Crystal & Space group & Case & observed & Method & Remark & Result \\
\hline
Li4FeRh5O11 & P63/mmc & - & - & r²SCAN+U & the magnetic order is undecided & largest site-resolved magnetic moment 3.59 μB; magnetization 0.00 T \\
BaHfO2(O2) & P4_2/mmc & - & - & r²SCAN+U & - & mass density 8.02 g cm⁻³ \\
MnFe2Ru & P4/mmm & (111) surface & - & r²SCAN & - & WF 4.71 eV \\
Ti3Rh2 & I4/mmm & - & - & r²SCAN & the crystal is unstable & negative of the reaction energy for H2 uptake 1.35 eV per molecule \\
Zr3MnCo2O & Fd-3m & - & - & r²SCAN & - & mass density 7.50 g cm⁻³; decomposition energy ΔE_d (compound minus competing phases) 46 meV per atom; cohesive energy (E_coh) 5.64 eV atom⁻¹; N(E_F) 0.56 per eV per atom \\
ZrRu2O6 & P-31m & - & - & r²SCAN & - & mass density 6.33 g cm⁻³; decomposition energy ΔE_d (compound minus competing phases) 125 meV per atom; cohesive energy (E_coh) 5.84 eV atom⁻¹ \\
Cu2InGaS4(001) surface & I-42m & - & - & r²SCAN & - & IP 4.96 eV \\
Nb2Fe3Al(10-10) surface & P6_3/mmc & - & - & r²SCAN & - & WF 4.27 eV \\
Pa2CrSi2 & C2/m & spin-restricted & - & r²SCAN & - & formation enthalpy -0.34 eV atom⁻¹ \\
ScVGe & P4/nmm & - & - & r²SCAN & - & compression modulus 121 GPa \\
Zn7FeScO10 & Pm & - & - & r²SCAN+U & - & largest site-resolved magnetic moment 3.79 μB; magnetization 0.00 T; E(lowest non-FM order) − E(FM) -141 meV per magnetic atom \\
Pb3TiO4 & P4/ncc & - & - & r²SCAN+U+rVV10 & - & mass density 7.99 g cm⁻³; decomposition energy ΔE_d (compound minus competing phases) 207 meV per atom; N(E_F) 0.20 per eV per atom \\
Li4Ga3AlGe4 & I-42m & - & - & r²SCAN & - & formation enthalpy -0.34 eV atom⁻¹ \\
Mn2BiSb & P-6m2 & - & - & r²SCAN & - & mass density 7.95 g cm⁻³; decomposition energy ΔE_d (compound minus competing phases) 3 meV per atom; cohesive energy (E_coh) 2.96 eV atom⁻¹; N(E_F) 0.39 per eV per atom \\
Lu2Bi3 & P4/nmm & - & - & r²SCAN+rVV10 & - & net spin moment 0.00 μB/atom \\
NiSi2S5 & C2/m & - & - & r²SCAN+rVV10 & - & net spin moment 0.00 μB/atom \\
CuS & P-3m1 & - & - & r²SCAN+rVV10 & - & net spin moment 0.00 μB/atom \\
Ti15MnC13 & R3m & double counting: fixed, bands: r2scan, kelvin: 600 & - & r²SCAN+DMFT at 600 K with a fixed double counting, paramagnetic & - & PM-state E_gap (DMFT) 0.0 eV; largest persistent on-site moment along one axis in the paramagnetic DMFT solution 1.68 μB; largest instantaneous local magnetic moment along one axis from DMFT 2.49 μB \\
SnO2 & P-31m & - & SnO2 (P42/mnm): volume = 11.92 Å³/atom (diffraction) & r²SCAN+U+rVV10 & - & V/N 11.8 Å^3/atom \\
Ni2P2O7 & Fdd2 & - & - & r²SCAN+U & not an altermagnet & degree of spin polarisation of a current flowing in the best direction 0.00 %; maximum altermagnetic splitting ΔE_max 0.00 eV; average altermagnetic spin splitting 0.000 eV \\
Hf2Ti2Pd & I4/mmm & spin-restricted & - & r²SCAN & - & V/N 18.4 Å^3/atom \\
Bi2IrTe5 & I4/mmm & - & - & r²SCAN+rVV10 & - & mass density 8.86 g cm⁻³; decomposition energy ΔE_d (compound minus competing phases) 297 meV per atom; cohesive energy (E_coh) 3.15 eV atom⁻¹; N(E_F) 0.38 per eV per atom \\
BaSiH6 & R-3m & - & - & r²SCAN & - & V/N 11.2 Å^3/atom \\
LaMo4Sb12 & Im-3 & - & - & r²SCAN & - & formation enthalpy -0.03 eV atom⁻¹ \\